{"compound": "Bi3Sb3Se2Te7", "space_group": "P3m1", "system": "S substituting for Te (site 7 of 7), 1 in 21", "method": "HSE06+D3(BJ)", "calculated largest energy gap near the Fermi level [eV]": 0.612, "calculated occupied-unoccupied gap [eV]": 0.612}
{"compound": "trigonal Al3Sc2YN6", "space_group": "P-3m1", "system": "neutral Sc-on-Y antisite defect (Sc_{Y}), supercell size: 48 atoms", "method": "PBE0", "calculated largest energy gap near the Fermi level [eV]": 1.739, "calculated occupied-unoccupied gap [eV]": 1.739}
{"compound": "monoclinic Ag2GeS3", "space_group": "Cm", "system": "Te dopant on a S site (Te_{S}) (next to 2 Ag and 2 Ge), 1 of 18 replaced", "method": "DD-RSH-CAM", "calculated largest energy gap near the Fermi level [eV]": 2.038, "calculated occupied-unoccupied gap [eV]": 2.038, "measured": "undoped Ag2GeS3 (Cmc21): band gap 2.04 eV (powder, UV-vis diffuse reflectance)"}
{"compound": "monoclinic strontium orthogermanate", "space_group": "P2_1/c", "system": "Si dopant on a Ge site (Si_{Ge}), 1 of 4 replaced", "method": "LC-ωPBE", "calculated largest energy gap near the Fermi level [eV]": 11.29, "calculated occupied-unoccupied gap [eV]": 11.29}
{"compound": "davemaoite (calcium metasilicate)", "space_group": "Pm-3m", "system": "Ru dopant on a Si site (Ru_{Si}), 1 of 7 replaced", "method": "HSE06", "calculated largest energy gap near the Fermi level [eV]": 1.951, "calculated occupied-unoccupied gap [eV]": 1.813, "net spin magnetization integrated over the cell [μB]": 2, "largest local spin magnetic moment μ_spin [μB]": 1.442}
{"compound": "M'-YTaO4", "space_group": "P2/c", "method": "evGW0@r2SCAN", "calculated largest energy gap near the Fermi level [eV]": 6.240, "calculated occupied-unoccupied gap [eV]": 6.240, "measured": "band gap 5.1 eV (powder, absorption edge and luminescence excitation)"}
{"compound": "wurtzite AlN", "space_group": "P63mc", "system": "Na substituting for Al, 1 in 24", "method": "LDA", "calculated largest energy gap near the Fermi level [eV]": 3.617, "calculated occupied-unoccupied gap [eV]": 0.000, "measured": "undoped AlN (P63mc): band gap 6.1 eV"}
{"compound": "monoclinic Sb2AsS2", "space_group": "C2/m", "system": "Ga dopant on an As site (Ga_{As}), 1 of 6 replaced", "method": "HSE06", "calculated largest energy gap near the Fermi level [eV]": 0.962, "calculated occupied-unoccupied gap [eV]": 0.962}
{"compound": "monoclinic ordered Cd0.5Hg0.25Zn0.25Te", "space_group": "Pm", "method": "LDA", "calculated largest energy gap near the Fermi level [eV]": 0.215, "calculated occupied-unoccupied gap [eV]": 0.215}
{"compound": "monoclinic Ga6P5Sb", "space_group": "Cm", "system": "neutral P vacancy (V_{P}) (site 1 of 3), supercell size: 36 atoms", "method": "PBEsol", "calculated largest energy gap near the Fermi level [eV]": 0.201, "calculated occupied-unoccupied gap [eV]": 0.000}
{"compound": "Ag2O3", "space_group": "Fdd2", "system": "Cr substituting for Ag, 1 in 12", "method": "r2SCAN", "calculated largest energy gap near the Fermi level [eV]": 0.318, "calculated occupied-unoccupied gap [eV]": 0.000}
{"compound": "orthorhombic ZnCd2SSe2", "space_group": "Cmc2_1", "system": "Mg dopant on a Zn site (Mg_{Zn}), 1 of 6 replaced", "method": "RS-DDH", "calculated largest energy gap near the Fermi level [eV]": 2.149, "calculated occupied-unoccupied gap [eV]": 2.149}
{"compound": "rhombohedral ordered In0.5Ga0.5As", "space_group": "R3", "system": "neutral As vacancy (V_{As}) (site 1 of 4), supercell size: 32 atoms", "method": "LDA", "calculated largest energy gap near the Fermi level [eV]": 0.212, "calculated occupied-unoccupied gap [eV]": 0.000, "measured": "undoped In0.5Ga0.5As (alloy, F-43m): band gap 0.81 eV"}
{"compound": "cubic spinel cadmium indate", "method": "HSE06", "calculated largest energy gap near the Fermi level [eV]": 2.555, "calculated occupied-unoccupied gap [eV]": 2.555}
{"compound": "rhombohedral ordered Cd0.8Zn0.2S0.2Te0.8", "space_group": "R3m", "system": "Se dopant on a Te site (Se_{Te}) (site 1 of 4), 1 of 16 replaced", "method": "HSE06", "calculated largest energy gap near the Fermi level [eV]": 1.165, "calculated occupied-unoccupied gap [eV]": 1.165}
{"compound": "orthorhombic ordered CdS0.5Se0.5", "space_group": "Pmmn", "system": "neutral Se-on-S antisite defect (Se_{S}), supercell size: 32 atoms", "method": "r2SCAN0", "remark": "doubtful", "calculated largest energy gap near the Fermi level [eV]": 1.552, "calculated occupied-unoccupied gap [eV]": 1.552}